Compound & Space group & System & Theory & Remark & Result & experimental value \\
\hline
ZrHf₂CN₂ & No. 164 & - & MACE-MPA-0 (machine-learned potential) & - & formation energy -1.56 eV/atom & - \\
Mo₂Nb & No. 164 & - & GGA-PBEsol & doubtful & mean Fermi velocity 7.576 10⁵ m/s & - \\
In2NP & P3m1 & - & MACE-MPA-0+D3(BJ) (machine-learned potential) & - & formation energy 0.01 eV/atom & - \\
vanadium dioxide(R) & - & - & GGA-PBE & - & lattice constant a 4.588 Å; lattice constant c 2.843 Å; density 4.603 g/cm³; mean distance to the nearest neighbour 1.925 Å; shortest distance between two atoms 1.925 Å & a = 4.555, c = 2.851 Å (rutile, metallic phase, above transition temperature), density = 4.67 g/cm³ (rutile) \\
Zn₄CaSrP₄ & No. 12 & - & HSE06+D3(BJ) & - & theoretical band gap 1.49 eV & - \\
Cd2TiSnO6 & R3 & neutral Cd vacancy (site 1 of 2), 40-atom cell & LAK & - & net spin moment of the cell 2 μB; largest spin moment on one atom 0.377 μB & - \\
RuFe₇ & No. 187 & neutral Fe-site vacancy (site 3 of 3), 24 atoms/cell & r2SCAN+rVV10 & doubtful: the cells may be in different spin or electronic states, so their differences needn't come from the stated change & density of states within about 0.4 eV of the Fermi level 1.027 states/eV per atom & - \\
SnSSe & P21/m & sheet, 1 layer & PBEsol+D3(BJ) & - & theoretical band gap 0.91 eV & SnSSe (alloy, P-3m1): band gap = 1.59 eV (nanostructure, diffuse reflectance) \\
CrB-type strontium monosilicide & No. 63 & - & GGA-PBE & - & formation energy -0.47 eV/atom & formation enthalpy = -103.4 kJ/mol (powder, 298 K, Knudsen effusion mass spectrometry and weight loss) \\
MoWS₄ & No. 51 & substitutional In impurity at the Mo site, substitution level 1/4 & PET-OMat-S+D3(BJ) (machine-learned potential) & - & substitution energy 4.87 eV & - \\
magnesium tantalate & No. 136 & - & GGA-PBE & - & lattice constant a 4.774 Å; lattice constant c 9.253 Å & a = 4.714, c = 9.204 Å (300 K, powder X-ray diffraction) \\
(100)-oriented ThCr2Si2-type Pd₂LaAs₂ surface & - & film 4.3 angstroms in thickness & GGA-PBE & - & work function 4.49 eV & - \\
A15 Cr₃Ge & - & neutral Ge-site vacancy, 32 atoms/cell & GGA-PBE & - & density of states within about 0.4 eV of the Fermi level 0.742 states/eV per atom & - \\
(100)-oriented NbTa surface & No. 65 & film 9.8 angstroms in thickness & MACE-MPA-0 (machine-learned potential) & - & surface energy 2.36 J/m2 & - \\
Y₃SiF₅ & No. 189 & neutral F-site vacancy (2-fold site), 27 atoms/cell & GGA-PBE & doubtful & net spin moment of the cell 0.334 μB; largest spin moment on one atom 0.045 μB & - \\
Sc₄Y₃N₇ & No. 160 & substitutional Hf impurity at the Y site (site 1 of 3), x_Hf = 16.7% & r2SCAN+D3(BJ)-ATM & - & theoretical gap between filled and empty levels 0.000 eV & - \\
(001)-oriented hafnium oxide surface & No. 61 & film 10.1 angstroms in thickness & HSE06@PBE & - & electron affinity 3.28 eV & HfO2 (phase not stated): electron affinity = 2.7 eV \\
Al₂Ga₄InYN₈ & No. 8 & - & GGA-PBEsol & - & mean distance from In to its 4 nearest neighbours 2.138 Å; mean distance from Y to its 4 nearest neighbours 2.178 Å & - \\
CdLi₂Cl₄ & No. 227 & - & PBE+D3 & - & bulk modulus 33 GPa & - \\
GaY₃O₆ & No. 146 & - & SevenNet-l3i5 (machine-learned potential) & - & formation energy -3.03 eV/atom & - \\
MoW₂S₄Se₂ & - & neutral Se antisite on the W site (next to 4 S and 2 Se) in a sheet, 27 atoms/cell & GGA-PBE & doubtful & ionization energy 5.30 eV & - \\
(111)-oriented L12 lanthanum tristannide surface & No. 221 & film 8.2 angstroms in thickness & SevenNet-l3i5 (machine-learned potential) & - & surface energy 0.35 J/m2 & - \\
(110)-oriented HfSnO₄ surface & No. 109 & film 9.7 angstroms in thickness & GGA-PBE & - & ionization energy 7.84 eV & - \\
alpha-PbO2-type GeO2 & Pbcn & (100) surface, 6.6 Å film & revPBE & - & electron affinity 6.34 eV & - \\